ZnMnO3 (R-3): calculated and measured properties

Lattice constant a. Calculations give 5.047 Å with PBE+U, 4.939 Å with PBEsol and 4.947 Å with r²SCAN. Experiment gives 4.965 Å (powder neutron diffraction).

Lattice constant c. Calculations give 13.96 Å with PBE+U, 13.73 Å with PBEsol and 13.76 Å with r²SCAN. Measurements give 13.8 Å (trigonal).